Simulation summary

Task: estimate the r2SCAN result for SnGeSi4C4 in Cm (at 12 GPa).
Answer: unit-cell edge length a 17.02 Å, b-axis lattice constant 3.185 Å, unit-cell edge length c 4.690 Å, mass density 4.765 g/cm3, mean nearest-neighbour (NN) spacing 1.924 Å and smallest first-neighbour distance of silicon 1.826 Å

Q: What does r2SCAN give for BaCu4Se3 in Cmcm?
A: The unit-cell edge length a is 4.105 Å, the b-axis lattice constant is 15.09 Å, the unit-cell edge length c is 10.35 Å, the mass density is 6.515 g/cm3, the mean nearest-neighbour (NN) spacing is 2.523 Å and the smallest first-neighbour distance of copper is 2.384 Å.

Q: What does PBEsol give for FePdB2 in Imma (FM ordering)?
A: The unit-cell edge length a is 2.990 Å, the b-axis lattice constant is 3.161 Å, the unit-cell edge length c is 15.08 Å, the mass density is 8.569 g/cm3 and the mean nearest-neighbour (NN) spacing is 1.991 Å.

Q: What does PBEsol give for AgIn8Bi2 in C2/m?
A: The unit-cell edge length a is 16.66 Å, the b-axis lattice constant is 5.080 Å, the unit-cell edge length c is 6.934 Å, the mass density is 8.433 g/cm3, the mean nearest-neighbour (NN) spacing is 3.072 Å and the lattice parameter β (conventional cell) is 104.2 deg.

Task: estimate the r2SCAN result for TiNi2Ga in P4/mmm.
Answer: unit-cell edge length a 3.022 Å, unit-cell edge length c 5.576 Å, mass density 7.663 g/cm3, mean nearest-neighbour (NN) spacing 2.544 Å, smallest first-neighbour distance of nickel 2.537 Å and longest Ni bond length in the first coordination shell 3.022 Å

Task: estimate the r2SCAN result for Ag3PSe4 in Pmn21.
Answer: unit-cell edge length a 7.953 Å, b-axis lattice constant 7.337 Å, unit-cell edge length c 6.672 Å, mass density 5.719 g/cm3, mean nearest-neighbour (NN) spacing 2.373 Å and smallest first-neighbour distance of selenium 2.224 Å

Task: estimate the PBEsol result for Ba2IrCuO6 in I4/m.
Answer: unit-cell edge length a 5.491 Å, unit-cell edge length c 8.679 Å, mass density 7.950 g/cm3, mean nearest-neighbour (NN) spacing 2.107 Å, smallest first-neighbour distance of barium 2.746 Å and longest Ba bond length in the first coordination shell 3.090 Å

In the lab, MoAl5 (P321) shows a = 4.933, c = 43.98 Å (diffraction). In the lab, MoAl5 (phase not stated) shows a density of 3.981 g/cm³ (X-ray).
Q: What does r2SCAN give for MoAl5 in P321?
A: The unit-cell edge length a is 4.893 Å, the unit-cell edge length c is 43.84 Å, the mass density is 4.218 g/cm3, the mean nearest-neighbour (NN) spacing is 2.709 Å and the shortest distance between molybdenum and a neighbouring atom is 2.696 Å.

Task: estimate the r2SCAN result for Ti6In2N in P-3m1 (external pressure of 4.5 GPa).
Answer: unit-cell edge length a 5.860 Å, unit-cell edge length c 4.751 Å, mass density 6.239 g/cm3, mean nearest-neighbour (NN) spacing 2.257 Å, smallest first-neighbour distance of titanium 2.068 Å and longest Ti bond length in the first coordination shell 2.068 Å

Q: What does r2SCAN give for Ti2Mo5 in R-3m?
A: The unit-cell edge length a is 4.443 Å, the unit-cell edge length c is 19.25 Å, the mass density is 8.713 g/cm3 and the mean nearest-neighbour (NN) spacing is 2.682 Å.

Q: What does PBEsol give for CmO2 in Fm-3m?
A: The unit-cell edge length a is 5.352 Å, the mass density is 12.09 g/cm3, the mean nearest-neighbour (NN) spacing is 2.318 Å, the d_min(Cm–1NN) is 2.318 Å and the d_max (Cm to first-shell neighbours) is 2.318 Å.

Task: estimate the r²SCAN+D3(BJ) result for SnPt4S10 in C2/m (at 4.5 GPa).
Answer: unit-cell edge length a 20.79 Å, b-axis lattice constant 3.560 Å, unit-cell edge length c 7.854 Å, mass density 7.621 g/cm3, mean nearest-neighbour (NN) spacing 2.386 Å and smallest first-neighbour distance of sulfur 2.374 Å

Q: What does r2SCAN give for Ti5Co3 in P4/mmm?
A: The unit-cell edge length a is 2.992 Å, the unit-cell edge length c is 12.68 Å, the mass density is 6.088 g/cm3, the mean nearest-neighbour (NN) spacing is 2.591 Å, the smallest first-neighbour distance of cobalt is 2.581 Å and the longest Co bond length in the first coordination shell is 2.992 Å.

Q: What does PBEsol give for Fe5Pt4Ni in P4/mmm (-1.5% strain applied along the [001] axis)?
A: The unit-cell edge length a is 2.671 Å, the unit-cell edge length c is 18.03 Å, the mass density is 14.44 g/cm3, the mean nearest-neighbour (NN) spacing is 2.594 Å, the smallest first-neighbour distance of iron is 2.477 Å and the longest Fe bond length in the first coordination shell is 2.671 Å.

Q: What does PBEsol give for La2HfN2S2 in I4/mmm?
A: The unit-cell edge length a is 4.211 Å, the unit-cell edge length c is 14.48 Å, the mass density is 7.094 g/cm3 and the mean nearest-neighbour (NN) spacing is 2.415 Å.

Q: What does r2SCAN give for Au2InBi2 in P63/mmc (external pressure of 8 GPa)?
A: The unit-cell edge length a is 4.605 Å, the unit-cell edge length c is 13.14 Å, the mass density is 12.75 g/cm3, the mean nearest-neighbour (NN) spacing is 2.792 Å, the smallest first-neighbour distance of indium is 2.977 Å and the longest In bond length in the first coordination shell is 2.977 Å.